Task: estimate the r2SCAN result for triclinic BeCdGeS3O in P1 (biaxially strained by -2% in the (010) plane).
Answer: longest Be–neighbour distance in the first coordination sphere 1.567 Å and out-of-plane strain normal to (010) 1.635 %

Task: estimate the r2SCAN result for monoclinic BaAs2P in C2/m.
Answer: atomic volume 27.2 Å³ per atom

Task: estimate the PET-OMAD-S (machine-learned potential) result for tetragonal ZrW2Si2 in P4/mbm (remark: without LO-TO splitting).
Answer: ω_max(Γ) 449 cm⁻¹

Q: What does MEAM (force field) give for orthorhombic Mn2FeNi in Pmm2 (2 GPa)?
A: The lowest zone-centre optic mode frequency (negative when imaginary) is 119.0 cm⁻¹.

Q: What does HSE06 give for V3P in Pm-3n?
A: The polycrystalline shear modulus in the Voigt-Reuss-Hill approximation is 147.7 GPa, the aggregate Young's modulus Y (VRH) is 367.1 GPa, the C11 is 481.3 GPa, the C12 is 115.8 GPa, the C44 is 128.0 GPa and the ν_VRH is 0.242.

Q: What does r2SCAN give for hexagonal RuPt in P-6m2?
A: The D_calc is 17.05 g/cm³, the average nearest-neighbor distance ⟨dNN⟩ is 2.709 Å, the a-axis lattice constant is 2.757 Å, the unit-cell parameter c is 4.384 Å and the average of the 12 shortest interatomic distances from the Pt site is 2.733 Å.

Q: What does r2SCAN give for Au3Cu in I4/mmm (-1.2% biaxial strain in the (100) plane)?
A: The unit-cell parameter c is 7.970 Å, the D_calc is 16.86 g/cm³, the average nearest-neighbor distance ⟨dNN⟩ is 2.796 Å, the shortest Au–neighbor distance in the first coordination shell is 2.785 Å, the longest Au–neighbour distance in the first coordination sphere is 2.877 Å and the out-of-plane strain normal to (100) is 2.206 %.

Task: estimate the PET-OMat-S (machine-learned potential) result for hexagonal WMoCrC3 in P-6.
Answer: polycrystalline shear modulus in the Voigt-Reuss-Hill approximation 239.0 GPa, aggregate Young's modulus Y (VRH) 580.6 GPa, C11 607.0 GPa, C12 173.6 GPa, C13 173.1 GPa and C33 829.6 GPa

Q: What does PET-OMat-S (machine-learned potential) give for Hf2Ti4CN3 in C2?
A: The polycrystalline shear modulus in the Voigt-Reuss-Hill approximation is 115.2 GPa, the aggregate Young's modulus Y (VRH) is 287.7 GPa, the highest Gamma-point phonon wavenumber of the calculated cell is 642.7 cm⁻¹, the alloy formation enthalpy from the Immm parent compounds HfTi2N2 and HfTi2C2 is -21.96 meV per atom, the ν_VRH is 0.249 and the longitudinal wave speed cL in a polycrystal is 6.602 km/s.

Task: estimate the PBEsol result for VAu in P4/nmm.
Answer: D_calc 13.69 g/cm³, average nearest-neighbor distance ⟨dNN⟩ 2.641 Å, a-axis lattice constant 3.175 Å, unit-cell parameter c 5.968 Å and average of the 14 shortest interatomic distances from the V site 2.842 Å

Task: estimate the OFR2 result for rhombohedral Mg2Cd3S3Se2 in R3m.
Answer: electron band mass 0.17 m₀

Task: estimate the PBEsol on HSE06 bands with spin–orbit coupling result for cubic Be4IrGa in F-43m (remark: doubtful).
Answer: 300 K electron mobility averaged over x, y and z 198.2 cm²/(V s) and μp at room temperature (isotropic average) 411.1 cm²/(V s)

Q: What does HSE06 give for tetragonal Ba4MgTe5 in I4/mmm?
A: The D_calc is 4.937 g/cm³, the average nearest-neighbor distance ⟨dNN⟩ is 3.264 Å, the a-axis lattice constant is 4.904 Å, the unit-cell parameter c is 33.89 Å and the average of the 6 shortest interatomic distances from the Mg site is 3.316 Å.

Q: What does MGGAC give for rhombohedral MgIn2SiO6 in R-3?
A: The calculated Eg is 3.24 eV.

Task: estimate the AM05 result for tetragonal Na2SrMgBi2 in P-4m2.
Answer: atomic volume 34.3 Å³ per atom

Task: estimate the HSE06 result for FrBaF3 in R3c (remark: without LO-TO splitting).
Answer: ω_max(Γ) 373 cm⁻¹

Task: estimate the r2SCAN result for rhombohedral InGa4P3As2 in R3m (uniaxial [11-20] strain of +1%).
Answer: lowest zone-centre optic mode frequency (negative when imaginary) 44.98 cm⁻¹

Q: What does LDA give for HfTaNb7 in Cm (remark: doubtful: it includes the strain energy of another functional's geometry)?
A: The alloy formation enthalpy from the C2/m parent compounds Ta2Nb7 and Hf2Nb7 is 4.968 meV per atom.

Task: estimate the HSE06 result for CsRbO2 in Imm2.
Answer: atomic volume 24.8 Å³ per atom

Task: estimate the r2SCANh result for hexagonal lithium niobite (LiNbO2) in P63/mmc (uniaxial [11-20] strain of -1%).
Answer: calculated Eg 2.32 eV

Q: What does PBEsol give for tetragonal BaPdSnSi2 in I4mm (shear strain of +4.5% between the [001] and [110] directions)?
A: The density of states within about 0.2 eV of the Fermi energy is 0.351 states/eV per atom, the strain energy per atom is 6.588 meV per atom and the shear stress is 2.141 GPa.

Task: estimate the GLLB-SC result for rhombohedral ScBiS3 in R3c.
Answer: electron band mass 0.76 m₀

Task: estimate the HSE06 result for tetragonal CsBiF4 in P4/mmm.
Answer: calculated min. direct gap 6.274 eV

Q: What does PBEsol give for trigonal LaAu2ZnGe2 in P-3m1?
A: The formation energy from the elements is -0.50 eV atom⁻¹.

Q: What does mBEEF give for rock-salt strontium selenide (biaxially strained by -3.6% in the (001) plane)?
A: The calculated min. direct gap is 3.440 eV.
When unstrained SrSe (Fm-3m) is measured, the smallest direct gap is 4.47 eV (single crystal, optical spectra).

Task: estimate the PBEsol result for orthorhombic Ca6PdSb2Au3 in Immm.
Answer: longitudinal wave speed cL in a polycrystal 3.504 km/s, S-wave velocity of the polycrystalline material 1.946 km/s and elastic Debye temperature θD 223.2 K

Q: What does PBEsol+D3 give for monoclinic CsAlS2 in C2/c (uniaxial [010] strain of +0.8%)?
A: The calculated min. direct gap is 3.333 eV.

Task: estimate the r2SCAN result for rhombohedral SrCaS2 in R-3m.
Answer: D_calc 3.137 g/cm³, average nearest-neighbor distance ⟨dNN⟩ 2.914 Å, a-axis lattice constant 4.155 Å, unit-cell parameter c 20.38 Å and average of the 6 shortest interatomic distances from the S site 2.940 Å

Task: estimate the r2SCAN result for Y2B2O4SeS in Cm (remark: doubtful).
Answer: directional harmonic mean hole mass ⟨1/mh*⟩⁻¹ 0.821 m₀

Q: What does LDA give for W2B in I4/mcm?
A: The atomic volume is 12.0 Å³ per atom.
In experiments on it, the volume is 12.26 Å³/atom (diffraction).

Task: estimate the OFR2 result for tetragonal bismuth oxytelluride (Bi2O2Te) in I4/mmm (remark: doubtful: the gap is so narrow that the bands may be crossed or inverted).
Answer: calculated Eg 0.03 eV

Q: What does LDA give for orthorhombic strontium peroxide (SrO2) in Cmcm (uniaxial [100] strain of -3%)?
A: The static dielectric constant is 6.6.